{"formula": "Cu₂ZnSnS₄ (CZTS)", "sg": "I-42m, tetragonal", "case": "+2.25% [100] uniaxial strain", "xc": "r2SCAN", "average volume per atom [Å³ per atom]": 19.9, "measured": "unstrained Cu2ZnSnS4 (I-4): volume = 20.02 Å³/atom (293 K, diffraction)"}
{"formula": "SnPbYI7", "sg": "Cm", "xc": "rev-vdW-DF2", "average volume per atom [Å³ per atom]": 41.4}
{"formula": "Sc₄N₂O₃", "sg": "C2/m, monoclinic", "xc": "MACE-MPA-0 (machine-learned potential)", "average volume per atom [Å³ per atom]": 12.5}
{"formula": "TiVGe", "sg": "I4/mmm, tetragonal", "xc": "r2SCAN", "average volume per atom [Å³ per atom]": 15.0}
{"formula": "Sc₂Ti₃Ir", "sg": "R-3m, rhombohedral", "xc": "HSE06", "average volume per atom [Å³ per atom]": 18.8}
{"formula": "CuIn", "sg": "P6/mmm", "xc": "PET-OMat-S (machine-learned potential)", "average volume per atom [Å³ per atom]": 19.0}
{"formula": "Ga₂Se₂Te", "sg": "I4₁md, tetragonal", "xc": "PBEsol", "average volume per atom [Å³ per atom]": 28.2, "measured": "volume = 28.26 Å³/atom (diffraction)"}
{"formula": "Ti₂PtPd", "sg": "Cmmm, orthorhombic", "xc": "EAM (force field)", "average volume per atom [Å³ per atom]": 16.3}
{"formula": "BaAg₂SiS₂Te₂", "sg": "C2, monoclinic", "xc": "r2SCAN", "average volume per atom [Å³ per atom]": 27.7}
{"formula": "skippenite (Bi₂Se₂Te)", "sg": "R-3m, rhombohedral", "case": "-1.5% (0001) biaxial strain", "xc": "HSE06+D3(BJ)", "average volume per atom [Å³ per atom]": 28.5, "measured": "unstrained Bi2Se2Te (R-3m): volume = 29.43 Å³/atom (diffraction)"}
{"formula": "Ni5Al2", "sg": "R-3m", "xc": "EAM (force field)", "average volume per atom [Å³ per atom]": 12.4}
{"formula": "Ca3PbS4", "sg": "P4/mmm", "case": "at 8 GPa", "xc": "MS1", "average volume per atom [Å³ per atom]": 22.0}
{"formula": "ZnAlAsSe", "sg": "R3m", "case": "-1.5% biaxial strain in the (0001) plane", "xc": "BEEF-vdW", "average volume per atom [Å³ per atom]": 23.3}
{"formula": "SrVF6", "sg": "R-3m", "xc": "HSE06", "average volume per atom [Å³ per atom]": 13.0}
{"formula": "K₂SeI₄", "sg": "I4/mmm, tetragonal", "xc": "LAK", "average volume per atom [Å³ per atom]": 43.3}
{"formula": "YTaO4", "sg": "P4/nbm", "xc": "PBEsol", "average volume per atom [Å³ per atom]": 11.9, "measured": "YTaO4 (P2/c): volume = 12.21 Å³/atom (diffraction)"}
{"formula": "BaPdZn₂Si", "sg": "I4mm, tetragonal", "xc": "PET-OMat-S (machine-learned potential)", "average volume per atom [Å³ per atom]": 21.3}
{"formula": "AlB2-type HfB2", "sg": "P6/mmm", "xc": "LDA", "average volume per atom [Å³ per atom]": 9.5, "measured": "volume = 9.90 Å³/atom (diffraction)"}
{"formula": "SrHgF4", "sg": "P4/nmm", "case": "2 + 2 superlattice", "xc": "r2SCAN", "average volume per atom [Å³ per atom]": 15.3}
{"formula": "KRbPdH2", "sg": "Cmcm", "xc": "r2SCAN", "average volume per atom [Å³ per atom]": 22.2}
{"formula": "In₆NP₄As", "sg": "R3, rhombohedral", "xc": "LDA", "average volume per atom [Å³ per atom]": 23.3}
{"formula": "CdHgSeTe", "sg": "Pm, monoclinic", "xc": "r2SCAN", "average volume per atom [Å³ per atom]": 32.2}
{"formula": "Ti2MoC2Si", "sg": "P-6m2", "xc": "PBEsol", "average volume per atom [Å³ per atom]": 11.7}
{"formula": "BAl2N3", "sg": "Imm2", "xc": "PBEsol", "average volume per atom [Å³ per atom]": 8.8}
{"formula": "TaPdGeSi", "sg": "Pmn2₁, orthorhombic", "xc": "PET-MAD-S 1.6 (machine-learned potential)", "average volume per atom [Å³ per atom]": 16.2}
{"formula": "BaMg₄Ga₂Si", "sg": "P4/mmm, tetragonal", "xc": "PET-MAD-S 1.6 (machine-learned potential)", "average volume per atom [Å³ per atom]": 24.0}
{"formula": "MoNiAl", "sg": "P-6m2, hexagonal", "xc": "SCAN+rVV10", "average volume per atom [Å³ per atom]": 13.3}
{"formula": "InS (indium monosulfide)", "sg": "Pnnm, orthorhombic", "case": "+0.5% (001) biaxial strain", "xc": "vdW-DF2", "average volume per atom [Å³ per atom]": 28.4, "measured": "unstrained InS (Pnnm): volume = 23.29 Å³/atom (diffraction)"}
{"formula": "Ti₂FeB₆", "sg": "R-3m, rhombohedral", "xc": "HSE06", "average volume per atom [Å³ per atom]": 8.4}
{"formula": "SnGe", "sg": "P3m1, trigonal", "xc": "HISS", "average volume per atom [Å³ per atom]": 27.8}
{"formula": "TiAlTa2C4", "sg": "P2/m", "xc": "vdW-DF2", "average volume per atom [Å³ per atom]": 11.2}
{"formula": "HfZr₂As₄", "sg": "I-42d, tetragonal", "xc": "HSE06", "average volume per atom [Å³ per atom]": 19.1}